DFT results

| crystal | symmetry | case | functional | remark | result | observed |
|---|---|---|---|---|---|---|
| PdP2 | C2/c | (001) surface, t_film = 5.0 Å | DFT-PBE | doubtful: it includes the strain energy of another functional's geometry | surface energy σ 1.30 J/m2 | - |
| Sn2Ge3Se3Te2 | Cm | neutral tellurium antisite on the tin site (Te(Sn)) (6-fold site), pure-element reservoirs, 30-atom supercell | vdW-DF-cx | doubtful: it includes the strain energy of another functional's geometry | ΔE_f 1.81 eV | - |
| MnFe2CoNi2 | P2/m | - | LDA (VWN) | - | density of electronic states g(E) within roughly 0.2 eV on either side of the Fermi level 0.868 states/eV per atom; spin polarization near the Fermi level -43.92 %; largest on-site spin moment 3.025 μ_B | - |
| zinc-blende HfC | - | - | DFT-PBEsol | - | volume 15.6 Å³/atom | - |
| TiNbInC | P-6m2 | - | DFT-r2SCAN | - | density of electronic states g(E) within roughly 0.2 eV on either side of the Fermi level 0.354 states/eV per atom | - |
| Hf2TiS6 | C2/m | - | PBE+D3(BJ) | - | theoretical VBM–CBM gap 0.30 eV | - |
| CoNiAsI | P3m1 | sheet, 1 layer | DFT (LDA) | - | cleavage energy 0.35 J/m2 | - |
| FeB-type TiSi | - | (001) surface, t_film = 12.3 Å | DFT (LDA) | - | mean nearest-neighbour distance 2.431 angstrom; slab thickness between the outermost nuclei 11.49 angstrom; closest atom–atom distance 2.352 angstrom | - |
| PdPtSe4 | P21/c | - | DFT-PBE | - | density of electronic states g(E) within roughly 0.4 eV on either side of the Fermi level 0.583 states/eV per atom | - |
| C40 CrSi2 | - | - | PET-OMAD-S+D3(BJ) (machine-learned potential) | - | volume 11.2 Å³/atom | volume 12.02 Å³/atom (diffraction) |
| ZrTiNiSi3 | Amm2 | (010) surface, t_film = 7.4 Å | DFT-r2SCAN | doubtful: it includes the strain energy of another functional's geometry | surface energy σ 1.63 J/m2 | - |
| WMoN2 | P63/mmc | C substituting for N, 1 in 16 | DFT-PBEsol | - | substitutional energy 0.38 eV | - |